{"formula": "MoZr2O6F2", "sg": "No. 35", "xc": "HSE06", "computed smallest valence-to-conduction band separation at the same k-point [eV]": 3.01}
{"formula": "Si6B2As4O21", "sg": "No. 143", "xc": "HSE06", "computed smallest valence-to-conduction band separation at the same k-point [eV]": 6.14}
{"formula": "TlPN2", "sg": "No. 122", "xc": "HSE06", "computed smallest valence-to-conduction band separation at the same k-point [eV]": 2.54, "computed band-gap energy (incl. SOC) [eV]": 1.75}
{"formula": "Ga2MgBr8", "sg": "No. 164", "xc": "HSE06", "computed smallest valence-to-conduction band separation at the same k-point [eV]": 3.25}
{"formula": "HgBrCl", "sg": "Cmc21", "xc": "HSE06", "computed smallest valence-to-conduction band separation at the same k-point [eV]": 3.54}
{"formula": "ZnMgRb4O4", "sg": "No. 23", "xc": "HSE06", "computed smallest valence-to-conduction band separation at the same k-point [eV]": 3.86, "volumetric mass density [g/cm3]": 4.31}
{"formula": "AgInGeS4", "sg": "I-4", "xc": "r²SCAN", "computed smallest valence-to-conduction band separation at the same k-point [eV]": 1.92}
{"formula": "CuLi2Sb", "sg": "No. 216", "xc": "r²SCAN", "computed smallest valence-to-conduction band separation at the same k-point [eV]": 1.42}
{"formula": "orthorhombic lithium thiogallate", "xc": "HSE06", "computed smallest valence-to-conduction band separation at the same k-point [eV]": 4.25, "experiment": "band gap = 4.15 eV (orthorhombic Pna21, single crystal, optical absorption)"}
{"formula": "Rb2NO2Cl", "sg": "No. 38", "xc": "r2SCAN+rVV10", "computed smallest valence-to-conduction band separation at the same k-point [eV]": 3.03}
{"formula": "Cu3In3Te4I4", "sg": "P-4", "xc": "HSE06", "computed smallest valence-to-conduction band separation at the same k-point [eV]": 1.52}
{"formula": "TcTiHg3O3F7", "sg": "No. 7", "xc": "HSE06", "computed smallest valence-to-conduction band separation at the same k-point [eV]": 2.31}
{"formula": "claudetite II (As2O3)", "sg": "P21/c", "xc": "HSE06", "computed smallest valence-to-conduction band separation at the same k-point [eV]": 5.38, "experiment": "band gap = 4.0 eV (monoclinic)"}
{"formula": "LuHS", "sg": "No. 187", "xc": "HSE06", "computed smallest valence-to-conduction band separation at the same k-point [eV]": 2.96}
{"formula": "zincblende lithium fluoride", "xc": "HSE06", "computed smallest valence-to-conduction band separation at the same k-point [eV]": 10.17, "experiment": "LiF (Fm-3m): band gap = 13.6 eV (direct, at zone centre)"}
{"formula": "PbZrO3", "sg": "R3c", "xc": "HSE06", "computed smallest valence-to-conduction band separation at the same k-point [eV]": 4.07}